compound	symmetry	case	method	bulk elastic modulus [GPa]	experimental value
body-centered cubic Li	-	-	DFT (PBEsol)	14	bulk modulus = 11.1 GPa (polycrystal, 295 K, ultrasonic pulse-echo)
rock salt PbSe	-	-	DFT (PBEsol)	54	bulk modulus = 54 GPa (clausthalite)
BaPb2P2	P-3m1	-	PET-OMat-S+D3(BJ) (machine-learned potential)	38	-
PdS	P42/mmc	-	DFT (PBE)	100	-
In4P3Sb	I-42m	-	GFN1-xTB (tight binding)	63	-
La-Sn-Pb compound LaSn₂Pb	P4/mmm	-	DFT (PBEsol)	60	-
Rb₄IF₃	Pm3̄m	-	DFT (PBEsol)	16	-
hexagonal diamond Si	P6₃/mmc	-	DFT (PBEsol)	93	Si (cubic diamond, Fd-3m): bulk modulus = 98 GPa (298 K)
NaTl-type LiGa	-	-	optB86b-vdW	44	-
antifluorite Rb₂S	Fm3̄m	uniaxially strained by +0.75% along [001]	DFT (PBEsol)	18	-
SiC	P-6m2	-0.5% biaxial strain in the (0001) plane	rev-vdW-DF2	98	unstrained SiC (phase not stated): bulk modulus = 224 GPa
V-W compound V₃W	Fm3̄m	-	DFT (PBEsol)	228	-